We ran HSE06 on TaON in Pnma and found that its calculated electronic band gap is 3.24 eV. Measurements on TaON (P21/c) find a band gap of 2.5 eV. We ran rev-vdW-DF2 on ZrTe2Se in P21/m and found that its calculated electronic band gap is 0.00 eV. We ran PBE on cubic Au1 Ba2 Ir1 in Fm-3m, #225 and found that its calculated electronic band gap is 0.00 eV. We ran HSE06 on rhombohedral Br1 Cu1 O2 Sr2 in R-3m, #166 and found that its calculated electronic band gap is 4.20 eV. We ran r2SCAN on YBiO2Cl2 in P4mm and found that its calculated electronic band gap is 3.32 eV. When hexagonal Na1 Ta1 Te2 in P63/mmc, #194 is calculated with r2SCAN+rVV10, the calculated electronic band gap is 0.64 eV. We ran evGW0 on ZrNCl in R-3m and found that its calculated electronic band gap is 3.09 eV. In experiments on it, the band gap is 3.0 eV. When RbTl3O2F4 in Pmc21 is calculated with HSE06, the calculated electronic band gap is 2.28 eV. When orthorhombic Br1 I2 In3 in Cmcm, #63 is calculated with HSE06, the calculated electronic band gap is 1.34 eV. We ran r2SCAN on Ba2Pa6OsIr in Fm-3m and found that its calculated electronic band gap is 0.00 eV. When Cs2KHF2 in I4/mmm is calculated with HSE06, the calculated electronic band gap is 4.77 eV. We ran r2SCAN+rVV10 on monoclinic iridium(III) fluoride in C2/m, #12 and found that its calculated electronic band gap is 2.07 eV. When CaRh2O4 in P21/m is calculated with r2SCAN, the calculated electronic band gap is 1.67 eV. When triclinic Se7 Si3 Te3 Tl8 in P1, #1 is calculated with DD-r2SCANH with spin-orbit coupling, the calculated electronic band gap is 1.32 eV. When monoclinic Bi1 K1 O2 in C2/c, #15 is calculated with HSE06, the calculated electronic band gap is 2.62 eV. When monoclinic Cu1 I1 In2 Se3 in Cm, #8 is calculated with HSE06+D3, the calculated electronic band gap is 1.35 eV. When trigonal Bi7 K3 Se12 in P-3, #147 is calculated with r2SCAN+rVV10, the calculated electronic band gap is 1.24 eV. We ran r2SCAN+rVV10 on Cs2YbI2Cl2 in I4/mmm and found that its calculated electronic band gap is 1.27 eV. When cubic Ba2 O6 Sb1 Sc1 in Fm-3m, #225 is calculated with HSE06, the calculated electronic band gap is 5.35 eV. Experiment gives Ba2 O6 Sb1 Sc1 (Fm-3m) a band gap of 4.2 eV (powder, diffuse reflectance). When orthorhombic molybdenum digermanide in Pnma, #62 is calculated with r2SCAN, the calculated electronic band gap is 0.00 eV. Experimentally, MoGe2 (phase not stated) has a band gap of 0 eV (metallic, no gap). We ran r2SCAN on cubic Lu1 Na1 O2 in Fd-3m, #227 and found that its calculated electronic band gap is 4.44 eV. We ran HSE06 on rock-salt zinc monoxide and found that its calculated electronic band gap is 2.74 eV. Experimentally, ZnO (hexagonal) has a band gap of 3.3 eV (298 K, direct, approximate). We ran r2SCAN+rVV10 on orthorhombic indium oxide fluoride in Fddd, #70 and found that its calculated electronic band gap is 2.44 eV. We ran PBE on rhombohedral Cu13 Sr4 in R-3m, #166 and found that its calculated electronic band gap is 0.00 eV. We ran r2SCAN on tetragonal dimanganese antimonide in P4/nmm, #129 and found that its calculated electronic band gap is 0.00 eV. When BiTh2N2 in I4/mmm is calculated with r2SCAN+rVV10, the calculated electronic band gap is 0.00 eV. When monoclinic mercury(II) metavanadate in C2/m, #12 is calculated with r2SCAN+rVV10, the calculated electronic band gap is 2.13 eV. We ran r2SCAN on monoclinic Au3 Mg2 O6 Ta1 in C2/m, #12 and found that its calculated electronic band gap is 1.13 eV. When tetragonal O7 Sn1 Ta2 in I-4m2, #119 is calculated with HSE06, the calculated electronic band gap is 4.27 eV. We ran DD-r2SCANH with spin-orbit coupling on hexagonal Cu1 K1 Te1 in P63/mmc, #194 and found that its calculated electronic band gap is 1.92 eV. When hexagonal Cu3 Ga1 in P63/mmc, #194 is calculated with r2SCAN, the calculated electronic band gap is 0.00 eV. We ran r2SCAN+rVV10 on tetragonal Cd1 O2 Zn1 in I-42d, #122 and found that its calculated electronic band gap is 0.29 eV.